Simulation summary

According to PBEsol, lead zirconate titanate 50/50 (P4/mmm, no. 123) has a mean atomic volume of 13.1 Å^3/atom.

At the PBE level, YZnSi (P-62m, no. 189) shows a mean atomic volume of 19.2 Å^3/atom.

According to PET-OMat-S (machine-learned potential), fluorite-type CoSi2 (Fm-3m) (+2% biaxial strain in the (001) plane, other dimensions held) has a softest optical mode frequency at q = 0 (negative if unstable) of 285.0 1/cm.

According to PBEsol, SnCd5O6 (P31m, no. 157) has an enthalpy of formation of -1.05 eV per atom.

At the PBE level, GaAlN2 (P3m1, no. 156) (+1% biaxial strain in the (0001) plane) shows a strain perpendicular to the (0001) plane of -0.493 %.

At the MACE-MPA-0 (machine-learned potential) level, B20 manganese silicide shows a mean atomic volume of 11.8 Å^3/atom. In the lab, MnSi (P213) shows a volume of 11.84 Å³/atom (diffraction).

According to HSE06@PBE, GaAlSe3 (C2/m, no. 12) (at 2 GPa) has a calculated Eg of 1.08 eV.

According to PBE, an isolated sheet of tungsten(IV) selenide (+1% biaxial strain in its plane) has an electron affinity χ of 3.71 eV.

According to PBE, GeSi2O6 (C2, no. 5) has a minimum first-shell coordination distance d_min of Si of 1.627 angstrom and a longest Si bond length in the first coordination shell of 1.637 angstrom.

According to r²SCAN, Sc2TaVAl2As2 (Pm, no. 6) (at 6 GPa) has an electronic DOS in a window of about ±0.2 eV centered on the Fermi energy of 0.272 states/eV per atom.

According to PET-OMat-S (machine-learned potential), Co3NiSi8 (Pmmm) (+1.5% uniaxial strain along [100]) has a strain energy of 1.517 meV/atom and a uniaxial stress (+ tensile, − compressive) of 2.515 GPa.

According to r²SCAN, MgZn2O3 (P63mc) (at 3 GPa) has a mean atomic volume of 11.6 Å^3/atom.

At the WC level, rock-salt caesium fluoride (Fm-3m, no. 225) shows a CBM effective mass of 0.41 m₀.

According to PBEsol, SnSi3C2Ge2 (Pm) has an electronic DOS in a window of about ±0.2 eV centered on the Fermi energy of 0.070 states/eV per atom.

According to PBEsol, an isolated sheet of HfSn2S5Se (-1.2% biaxial strain in its plane) has a strain energy of 3.315 meV/atom and an average in-plane stress (tensile positive) of -1.121 N/m.

At the PBE+D3(BJ) level, Mg2PTe2 (P6_3/mmc, no. 194) (remark: doubtful) shows an electronic DOS in a window of about ±0.2 eV centered on the Fermi energy of 0.670 states/eV per atom.

According to PBEsol, Cu2Al3 (P-3m1, no. 164) has an electronic DOS in a window of about ±0.2 eV centered on the Fermi energy of 0.260 states/eV per atom.

According to revPBE, NaAuCl2 (Amm2, no. 38) (remark: doubtful: it relaxed to a cell whose proportions differ from the given one's by over 8%) has an enthalpy of formation of -0.92 eV per atom.

At the PBEsol level, Ga3P2As (Imm2) shows a mean atomic volume of 20.9 Å^3/atom.

At the PET-OMAD-S (machine-learned potential) level, tantalum(IV) carbide (P6_3mc, no. 186) shows a softest optical mode frequency at q = 0 (negative if unstable) of 47.83 1/cm.

At the LDA level, Zn3S2Se (Cc) (-2.4% uniaxial strain along [100]) shows a unit-cell parameter a of 6.422 angstrom, a b-axis lattice constant of 11.52 angstrom, a c-axis length of 6.555 angstrom, a density of 4.888 g/cm3, a ⟨dNN⟩ of 2.297 angstrom and a minimum first-shell coordination distance d_min of Zn of 2.272 angstrom.

According to PBE+D3(BJ), elemental antimony (Cmce, no. 64) has a density of 6.813 g/cm3, a ⟨dNN⟩ of 2.878 angstrom, a unit-cell parameter a of 4.322 angstrom, a b-axis lattice constant of 11.98 angstrom, a c-axis length of 4.584 angstrom and a Sb-site bond length averaged over the 3 nearest neighbours of 2.904 angstrom. In the lab, Sb (Cmce) shows a = 4.3, c = 4.7 Å (film, 2.1 nm, LEED, on the paper's own axes). In the lab, Sb (R-3m) shows a density of 6.62 g/cm³ (as-cast).

According to PET-OMAD-S (machine-learned potential), Sc2GeSiO7 (Cm, no. 8) (+2.4% biaxial strain in the (010) plane, other dimensions held) has a strain energy of 14.44 meV/atom and a direction-averaged in-plane stress σip (positive for tension) of 7.760 GPa.

At the PET-OMat-S (machine-learned potential) level, V3S2 (R32, no. 155) shows a mean atomic volume of 14.4 Å^3/atom.